Calculated properties

crystal & symmetry & case & experimental value & method & cell volume per atom [Å^3/atom] \\
\hline
strontium germanide (SrGe) & Pnma & - & SrGe (Cmcm): volume = 28.46 Å³/atom (diffraction) & r2SCAN & 28.6 \\
Ta$_{2}$CSe & P$\bar{3}$m1 & - & - & r2SCAN & 16.3 \\
Ni3Sb2S2 & C2/m & - & - & r2SCAN & 17.4 \\
Ta$_{4}$C$_{3}$As$_{2}$ & P$\bar{3}$m1 & - & - & r2SCAN & 14.9 \\
Ti16Ni48C & P3m1 & no spin & - & r2SCAN & 11.3 \\
Cd$_{4}$Te$_{3}$Se & I$\bar{4}$2m & - & - & HSE06 & 33.8 \\
Al$_{4}$LiFrSb$_{2}$Te$_{4}$ & I$\bar{4}$m2 & - & - & r2SCAN+D4 & 32.1 \\
zirconium titanium nitride (ZrTi$_{3}$N$_{4}$) & Cmmm & - & - & r2SCAN & 10.2 \\
lithium tin oxide (Li$_{2}$Sn$_{3}$O$_{7}$) & P$\bar{1}$ & - & - & r2SCAN+rVV10 & 11.8 \\
Pt$_{2}$ZnGa intermetallic & P4/mmm & - & - & r2SCAN & 14.4 \\
Hg$_{23}$Mg$_{7}$LiBS$_{32}$ & Cm & - & - & HSEsol & 23.7 \\
AlIn$_{5}$Ba$_{6}$K$_{6}$P$_{12}$ & P2$_{1}$2$_{1}$2 & - & - & r2SCAN+rVV10 & 30.2 \\
IrCuBe4 & F-43m & - & - & r2SCAN & 9.2 \\
Rb4BaLa2ThO8 & Cmce & - & - & r2SCAN & 20.2 \\
Ni$_{4}$CuCa$_{3}$Sr$_{3}$O$_{15}$ & C2 & - & - & r2SCAN & 11.8 \\
Mg2RhAl & P63/mmc & - & - & r2SCAN & 17.4 \\